Computed values

Ca₂O₃V [No. 71], Cl dopant on an O site (site 1 of 2), site fraction 1/24 by DD-r2SCANH => computed widest gap near the Fermi level 1.927 eV, computed gap between filled and empty levels 1.927 eV, net spin moment of the cell 1 μB, largest spin moment on one atom 2.849 μB
La2ScZn [P4mm], (110) surface, 7.5 Å film by LDA => density of states within about 0.2 eV of the Fermi level 1.301 states/eV per atom
RhGaSb [F-43m] by r2SCAN => density of states within about 0.4 eV of the Fermi level 0.378 states/eV per atom
Bi₆O₁₂W [No. 148], P dopant on an O site (next to 1 W), site fraction 1/24 by PBEsol => net spin moment of the cell 1 μB, largest spin moment on one atom 0.377 μB
AlGaS₂Se(010) slab [No. 8], 11.2 Å thick film by MS-PBEl => electron affinity 3.8 eV
C₂N₄Si [No. 224], Au dopant on a Si site, site fraction 1/8 by vdW-DF-C09 (remark: doubtful: it includes the strain energy of another functional's geometry) => substitution energy 10.0 eV
Al₃NbRu₆Ti₂(101̄0) slab [No. 164], 3.7 Å thick film by r2SCAN => work function 4.3 eV
yttrium hexaboride [No. 221], Nb dopant on an Y site, site fraction 1/8 by HSE06 => substitution energy 4.1 eV
kesterite CZTSe, Pt dopant on a Cu site (site 1 of 2), site fraction 1/10 by r2SCAN => lattice constant a 5.709 Å, lattice constant c 11.42 Å, mean distance from the doped site to its 4 nearest neighbours 2.468 Å, change in volume per atom 0.700 %
LuAuSi [P-6m2], (11-20) surface, 6.4 Å film by r2SCAN+SOC (remark: doubtful: it includes the strain energy of another functional's geometry) => surface energy 1.5 J/m2
4Ha-tantalum diselenide, freestanding sheet, 3 monolayers by r2SCAN+rVV10 (remark: doubtful: the cells may differ in a second way, such as a distortion that only some of them made, so their differences needn't come from the stated change) => work function 5.6 eV; vs expt.: TaSe2 (P63/mmc): work function = 5.5 eV (film, 4 layers, in-situ ultraviolet photoemission)
BiKSSe(112̄0) slab [No. 160], 8.3 Å thick film by r2SCAN => computed smallest direct gap 2.315 eV
Au₄Cu₄Ge(001) slab [No. 139], 7.5 Å thick film by HISS (remark: doubtful) => density of states within about 0.2 eV of the Fermi level 0.196 states/eV per atom
YAu4 [C2/m], Ag substituting for Au, 1 in 24 by HSE06 => density of states within about 0.4 eV of the Fermi level 0.239 states/eV per atom
C₄Cu₄N₄SSe₃ [No. 8] by PET-OMAD-S (machine-learned potential) => formation energy 0.3 eV/atom
Y4SiPTe2 [P2/m], neutral Te vacancy (site 1 of 2), 32-atom cell, from the pure elements by HSE06 (remark: doubtful: it includes the strain energy of another functional's geometry) => formation energy 4.1 eV
FeNiO₆Sr₂ [No. 225] by r2SCAN => density of states within about 0.4 eV of the Fermi level 0.473 states/eV per atom, largest spin moment on one atom 2.899 μB
I₅InTl₄ [No. 71] by PBEsol (remark: without LO-TO splitting) => highest zone-center phonon frequency 82 cm-1
As₂In₅PSb₂ [No. 44], Al dopant on an In site (next to 2 P and 2 Sb), 20% Al substitution by HSE06 => computed widest gap near the Fermi level 0.636 eV, computed gap between filled and empty levels 0.636 eV
BaO₆PdSb(112̄0) slab [No. 149], 10.5 Å thick film by BLYP => electron affinity 6.5 eV
ordered ZnSe₀.₂₅Te₀.₇₅ [No. 156], Al dopant on a Zn site (site 2 of 4), 6.25% Al substitution by HSE06 => computed widest gap near the Fermi level 1.150 eV, computed gap between filled and empty levels 0.000 eV
Al₃Fe₄Ta(110) slab [No. 123], 6.2 Å thick film by PET-OMat-S (machine-learned potential) => surface energy 2.1 J/m2
ordered InP₀.₅Sb₀.₅ [No. 5] by HSEsol => computed smallest direct gap 0.474 eV
BaMnFeP2 [I-4m2], (100) surface, 3.8 Å film by HSE06 => work function 3.8 eV